Calculated properties

Calculations on FeCoB2 (Pmn21) (+1.5% biaxial strain in the (010) plane) with PBEsol yield a density of states within about 0.2 eV of the Fermi level of 0.661 states/eV per atom, a spin polarisation near the Fermi level of -75.92 %, a largest spin moment on one atom of 1.097 μB, an energy relative to the unstrained cell of 4.670 meV/atom and a mean in-plane stress, positive in tension of 6.634 GPa.
Calculations on CoCu3 (R-3m) (-4.5% biaxial strain in the (11-20) plane, other dimensions held) with vdW-DF2 yield a density of states within about 0.2 eV of the Fermi level of 0.607 states/eV per atom, a mean Fermi velocity of 4.566 10⁵ m/s, a spin polarisation near the Fermi level of -50.20 %, a largest spin moment on one atom of 1.606 μB, an energy relative to the unstrained cell of 51.08 meV/atom and a mean in-plane stress, positive in tension of -16.05 GPa.
Calculations on Mn$_2$CaP$_2$ (No. 164) with PBEsol yield a density of states within about 0.2 eV of the Fermi level of 0.664 states/eV per atom, a spin polarisation near the Fermi level of 13.76 % and a largest spin moment on one atom of 1.726 μB.
With revPBE, we obtain for Co$_2$Si (No. 194) a density of states within about 0.2 eV of the Fermi level of 0.853 states/eV per atom.
With PBEsol, we obtain for Ru$_2$VTa (No. 123) a density of states within about 0.2 eV of the Fermi level of 0.960 states/eV per atom and a mean Fermi velocity of 3.537 10⁵ m/s.
With PBE, we obtain for cubic RuSrO$_3$ (at 2.5 GPa) a density of states within about 0.2 eV of the Fermi level of 0.524 states/eV per atom, a spin polarisation near the Fermi level of 3.23 % and a largest spin moment on one atom of 0.855 μB. Measurements on RuSrO3 (Pnma) at ambient pressure find an ordered moment of 1.4 μB (for Ru, neutron powder diffraction).
With r2SCAN, we obtain for SnCu$_3$ (No. 194) a density of states within about 0.2 eV of the Fermi level of 0.257 states/eV per atom.
Calculations on Pd$_4$Pt (No. 166) (+2% uniaxial strain along [0001], other dimensions held) with AM05 yield a density of states within about 0.2 eV of the Fermi level of 2.032 states/eV per atom.
With MS2, we obtain for Pb2TiNbO6 (P4/mmm) a density of states within about 0.2 eV of the Fermi level of 0.248 states/eV per atom, a spin polarisation near the Fermi level of 26.02 % and a largest spin moment on one atom of 0.390 μB.
With PBE, we obtain for Ti3NbB4 (Pm) (-1.2% biaxial strain in the (010) plane) a density of states within about 0.2 eV of the Fermi level of 0.459 states/eV per atom, an energy relative to the unstrained cell of 5.302 meV/atom and a mean in-plane stress, positive in tension of -6.474 GPa.
With PBEsol, we obtain for an ultrathin sheet of Tl$_2$PbGeTe$_2$ (+1.2% uniaxial strain along a shortest lattice vector) (remark: doubtful) a density of states within about 0.2 eV of the Fermi level of 0.052 states/eV per atom.
Calculations on ordered Ta$_{0.5}$Nb$_{0.5}$ (No. 129) with PBEsol yield a density of states within about 0.2 eV of the Fermi level of 1.425 states/eV per atom.
Calculations on bcc Ta with PBEsol yield a density of states within about 0.2 eV of the Fermi level of 1.305 states/eV per atom, a mean Fermi velocity of 6.128 10⁵ m/s, a shear modulus (Hill average) of 70.37 GPa, a Young's modulus (Hill average) of 189.8 GPa, an elastic constant C11 of 291.1 GPa and an elastic constant C12 of 168.5 GPa. As measured, it has a shear modulus of 69.3 GPa (300 K, Hill average of single-crystal elastic constants), a Young's modulus of 186.33 GPa (293 K), a C11 of 260.23 GPa (cubic, single crystal, 298 K) and a C12 of 161 GPa (single crystal, 300 K).
With r2SCAN, we obtain for HfRhGe (P-62m) (-1% biaxial strain in the (0001) plane) a density of states within about 0.2 eV of the Fermi level of 0.532 states/eV per atom, an energy relative to the unstrained cell of 2.485 meV/atom and a mean in-plane stress, positive in tension of -2.666 GPa.
Calculations on CsCl-type MnAu with LDA (remark: not the ground state) yield a density of states within about 0.2 eV of the Fermi level of 0.715 states/eV per atom, a mean Fermi velocity of 5.442 10⁵ m/s, a spin polarisation near the Fermi level of -53.13 % and a largest spin moment on one atom of 3.826 μB. Experimentally, MnAu (CsCl type, tetragonally distorted at room temperature, P4/mmm) has an ordered moment of 4.6 μB (for Mn, extrapolated to 0 K).
Calculations on shandite-type Pb$_2$Ni$_3$Se$_2$ with PW91 yield a density of states within about 0.2 eV of the Fermi level of 0.525 states/eV per atom.